r2SCAN run on Nb2W2MoC5 (P3m1) finished: computed band gap = 0.00 eV
PBEsol run on Ta₂Ti₂VN₅ (tantalum titanium vanadium nitride) (P6̄m2) finished: enthalpy of formation = -1.41 eV per atom
PBEsol run on Zr-Nb-V-W compound ZrNbVW (F4̄3m) finished: electrical resistivity at 300 K = 28.1 μΩ-cm
PBEsol run on In3P2Sb (P-4m2) (remark: without LO-TO splitting) finished: highest phonon wavenumber at q = 0 (without LO–TO splitting) = 305 1/cm [experimental value: In3P2Sb (alloy, F-43m): highest zone-centre phonon = 295 cm⁻¹ (film, room-temperature Raman scattering)]
optPBE-vdW run on Ga₂Al₂AsBi₃ (P3m1) finished: shear modulus (VRH average) = 21.24 GPa, Young's modulus (Voigt–Reuss–Hill average) = 54.00 GPa, elastic stiffness coefficient c11 = 68.74 GPa, elastic stiffness coefficient c12 = 28.49 GPa, elastic stiffness coefficient c13 = 18.14 GPa, elastic stiffness coefficient c33 = 86.95 GPa
DD-RSH-CAM run on HgBeS₂ (mercury beryllium sulfide) (Cm) finished: computed band gap = 2.48 eV
r2SCAN+rVV10 run on ZrHfS₃Te (P3m1), +0.5% biaxial strain in the (0001) plane (remark: without LO-TO splitting) finished: highest phonon wavenumber at q = 0 (without LO–TO splitting) = 320 1/cm
r2SCAN+rVV10 run on Mg2Nb2O7 (C2/m) finished: orientationally averaged effective hole mass (harmonic average) = 1.498 m_0
PBEsol run on TaW2 (Fd-3m) finished: computed band gap = 0.00 eV
vdW-DF3-opt2 run on W-Pd compound W₄Pd (Fmmm) finished: enthalpy of formation = 0.05 eV per atom
LDA run on MgCd₂Zn₄O₇ (magnesium cadmium zinc oxide) (R3m) (remark: doubtful: the gap is so narrow that the bands may be crossed or inverted) finished: computed direct band gap = 0.122 eV
TASK run on Rh₂As₂SeS (P2₁) (remark: doubtful) finished: average electron effective mass = 0.50 m_0
PBEsol run on Nb-Ir-In compound NbIrIn (P6̄2m) finished: density of states within about 0.2 eV of the Fermi energy = 0.421 states/eV per atom, shear modulus (VRH average) = 91.75 GPa, Young's modulus (Voigt–Reuss–Hill average) = 240.1 GPa, elastic stiffness coefficient c11 = 354.7 GPa, elastic stiffness coefficient c12 = 182.0 GPa, elastic stiffness coefficient c13 = 124.2 GPa
r2SCAN run on ScIn3AlN5 (R3m), +3% uniaxial strain along [1-100], other dimensions held finished: lowest ω_opt(Γ) (< 0 if imaginary) = 57.38 1/cm
r2SCAN run on Sr-Ca-Pt-Cu compound Sr₃CaPt₆Cu₂ (R3m) finished: density of states within about 0.4 eV of the Fermi energy = 0.434 states/eV per atom, largest normal-mode wavenumber at the simulation cell's Brillouin-zone center = 211.9 1/cm, Ca₂Pt₃Cu–Sr₂Pt₃Cu mixing energy (R3̄m endmembers as reference) = 4.769 meV/atom
r2SCAN run on Pb₃Ge₂Se₂Te₃ (Imm2) finished: volume = 30.6 Å^3/atom
evGW0@r2SCAN run on RbBaSrO₆I (R3) finished: computed band gap = 4.90 eV
r2SCAN run on Y-Zn-In compound Y₂ZnIn (Fm3̄m), +0.5% biaxial strain in the (110) plane (remark: without LO-TO splitting) finished: highest phonon wavenumber at q = 0 (without LO–TO splitting) = 154 1/cm
r2SCAN run on SnSiGe₅C (Pm) finished: largest normal-mode wavenumber at the simulation cell's Brillouin-zone center = 619.2 1/cm, SnSi₆C–SnGe₆C mixing energy (Pm endmembers as reference) = 9.436 meV/atom
r2SCAN run on Sc-Co-Al compound ScCo₂Al (Fm3̄m) finished: enthalpy of formation = -0.45 eV per atom
r2SCAN run on ScAgSn (P-6m2) finished: density of states within about 0.2 eV of the Fermi energy = 0.508 states/eV per atom, mean Fermi speed = 4.922 10⁵ m/s, direction-averaged Drude plasma frequency = 4.097 eV, in-plane Drude plasma frequency = 3.600 eV, c-axis unscreened plasma energy = 4.944 eV, product of resistivity and electron mean free path, averaged over directions = 16.23 10⁻¹⁶ Ω m²
HISS run on Al-Y-Zn compound AlYZn₄ (P6/mmm) finished: density of states within about 0.2 eV of the Fermi energy = 0.237 states/eV per atom
PBEsol run on HfZr₂O₆ (hafnium zirconium oxide) (P3̄1m) finished: static relative permittivity = 36.6
PBEsol run on W-Ir-Al compound W₆IrAl (Pm3̄) finished: electrical resistivity at 300 K = 82.8 μΩ-cm